Calculated properties

Ti3Cu2 (space group I4/mmm); DFT-r2SCAN; lattice constant a 3.078 Å; lattice constant c 15.55 Å; density 6.100 g/cm³; mean distance to the nearest neighbour 2.622 Å; shortest distance between two atoms 2.528 Å
Sn2InAu2Sb (space group R3m); DFT-r2SCAN; lattice constant a 4.953 Å; lattice constant c 21.29 Å
tetradymite-type Sb2SeTe2 (space group R-3m); r²SCAN+rVV10; lattice constant a 4.204 Å; lattice constant c 30.57 Å; vs experiment: a = 4.178, c = 29.896 Å (rhombohedral tetradymite, 300 K, hexagonal setting, powder XRD)
Bi4InTe7 (space group P-3m1), W(Bi) (site 1 of 2), 25% W-doped; r²SCAN+D3(BJ); lattice constant a 4.208 Å; lattice constant c 24.89 Å; mean distance from the doped site to its 6 nearest neighbours 2.835 Å; change in volume per atom -6.294 %
ZnK4Sb2 (space group R-3m); DFT-HSE06; lattice constant a 6.040 Å; lattice constant c 28.94 Å; density 2.535 g/cm³; mean distance to the nearest neighbour 3.118 Å; shortest distance between two atoms 2.491 Å
Zn8Se3Te5 (space group P3m1), Sb(Te) (site 5 of 5), substitution level 1/15; DFT-r2SCAN; lattice constant a 4.190 Å; lattice constant c 27.72 Å; mean distance from the doped site to its 4 nearest neighbours 2.576 Å; change in volume per atom -0.156 %
ScAg5 (space group P4/mmm), Au substituting for Ag (next to 10 Ag), 1 in 20; DFT-r2SCAN; lattice constant a 3.456 Å; lattice constant c 9.105 Å; mean distance from the doped site to its 10 nearest neighbours 2.880 Å; change in volume per atom 0.066 %
NbZrHf2S8 (space group Pm); r²SCAN+D3(BJ); lattice constant a 5.855 Å; lattice constant b 3.565 Å; lattice constant c 12.40 Å
WZnO4 (space group P2/c); DFT-r2SCAN; lattice constant a 4.674 Å; lattice constant b 5.725 Å; lattice constant c 4.913 Å; vs experiment: a = 4.699, b = 5.729, c = 4.937 Å (single crystal, 293 K, single-crystal X-ray diffraction, on the paper's own axes)
rock-salt ScSe (space group Fm-3m); DFT-r2SCAN; lattice constant a 5.460 Å; vs experiment: a = 5.437 Å (diffraction)
P, Te(P) in a sheet, substitution level 1/48; DFT-r2SCAN; lattice constant a 3.297 Å; lattice constant b 4.623 Å; height between the outermost atoms 2.887 Å; mean distance from the doped site to its 3 nearest neighbours 2.674 Å; change in area per atom -0.034 %
TiZnSiO5 (space group Cc), Cd(Zn), substitution level 1/4; DFT-HSE06; lattice constant a 7.033 Å; lattice constant b 8.208 Å; lattice constant c 7.249 Å; mean distance from the doped site to its 4 nearest neighbours 2.257 Å; change in volume per atom 0.204 %
NaO (space group P6_3/mmc); DFT-HSE06; lattice constant a 3.698 Å; lattice constant c 8.386 Å; density 2.608 g/cm³; mean distance to the nearest neighbour 1.954 Å; shortest distance between two atoms 1.515 Å; vs experiment: NaO (hexagonal, P-62m): density = 2.6 g/cm³
NaH4O2I (space group P-1); DFT-HSE06; lattice constant a 5.980 Å; lattice constant b 7.226 Å; lattice constant c 7.203 Å
GaInTi2 (space group P4/mmm), Hf(Ti), substitution level 1/16; DFT-r2SCAN; lattice constant a 2.905 Å; lattice constant c 8.220 Å; mean distance from the doped site to its 12 nearest neighbours 2.944 Å; change in volume per atom 0.968 %
Cu2Co5Ru (space group P-6m2); DFT-PBEsol; lattice constant a 2.510 Å; lattice constant c 16.34 Å